As measured, TlInS2 (monoclinic layered, C2/c) has a band gap of 2.23 eV (300 K, optical measurements). Calculations on TlSe-type TlInS2 with HSE06 yield a calculated band gap of 1.49 eV.
Calculations on LiMgBO3 in #2 with r2SCAN yield a volume of 9.5 Å³ per atom.
Experimentally, Fe3O4 (Fd-3m) has a volume of 10.54 Å³/atom (12 K, diffraction). Calculations on Fe3O4 in #6 with r2SCAN+U yield a volume of 11.0 Å³ per atom.
When Bi2S3 (Pnma) is measured, the density is 6.8081 g/cm³ (bismuthinite, stibnite type, 299 K, X-ray diffraction). With r2SCAN+D4, we obtain for stibnite-type Bi2S3 a density of 6.75 g/cm³ and an energy above competing phases of -83 meV/atom.
Calculations on TiCu2 in #63 (element: H) with r2SCAN yield a mean binding energy of H in the voids of 0.19 eV per atom, a swelling on filling with H of 4.7 %, a H atoms taken up per formula unit of 1, an energy above rivals once filled with H of 116 meV per atom and a volume that each H atom adds of 1.9 Å³.
With the learned potential PET-MAD, at its own relaxed structure and not DFT's, we obtain for CsAgSbTe in #129 a volume in a learned potential, at its own relaxed structure of 35.95 Å³ per atom, a formation energy in a learned potential, at its own relaxed structures of -0.464 eV per atom and an energy above rivals in a learned potential, at its own relaxed structures of 140 meV per atom.
With HSEsol, we obtain for TlLaSe2 in #225 a volume of 25.5 Å³ per atom.
With HSEsol, we obtain for KCdBr3 in Pnma a net magnetic moment of 0.00 μB per atom.
Calculations on Sc2Ni2Ge in #139 with r2SCAN yield a net magnetic moment of 0.00 μB per atom.
Calculations on NaFe2Al3O9 in #147 with r2SCAN yield a calculated least direct gap of 1.02 eV.
With r2SCAN+U+rVV10, we obtain for Fe2OBr4 in #12 a volume of 28.2 Å³ per atom.
With PBE, we obtain for DyPtGe in #62 a density of 12.14 g/cm³, an energy above competing phases of 6 meV/atom and a states at Fermi level of 0.44 per eV per atom.
Calculations on CuHgSbSe3 in Cmc21 with r2SCAN yield a volume of 26.6 Å³ per atom.
Calculations on Sr2MnMoO6 in #139 with r2SCAN yield a formation energy of -2.66 eV per atom.
Calculations on CoTe in P63/mmc with r2SCAN yield a volume of 18.7 Å³ per atom.
Calculations on ZrS2 in #186 with r2SCAN+rVV10 yield a volume of 23.1 Å³ per atom.
Experimentally, EuB6 (Pm-3m) has a saturation magnetisation of 1.1 T (low temperature). With PBE, we obtain for EuB6 in #221 a largest atomic moment of 6.66 μB, a magnetisation of 0.00 T, a size of the spin polarisation at Fermi level of 0.0 % and a lead of parallel spins over the best other order of -1 meV per magnetic atom.
With r2SCAN+rVV10, we obtain for HBr phase III in Cmc21 a net magnetic moment of 0.00 μB per atom.
With HSE06, we obtain for NaLiAl2Te4 in Pc a formation energy of -0.83 eV per atom.
Calculations on LiCuS in #129 with r2SCAN+rVV10 yield a net magnetic moment of 0.00 μB per atom.
With r2SCANh, we obtain for BaLu2ZnO5 in #99 a calculated band gap of 2.80 eV.
Calculations on PN3S2Cl4 in #11 with r2SCAN+D4 yield a volume of 21.1 Å³ per atom.
Calculations on KAgLu2Se4 in Imma with r2SCAN yield a net magnetic moment of 0.00 μB per atom.
With r2SCAN, we obtain for Cs2GeSe3 in #12 a volume of 38.8 Å³ per atom.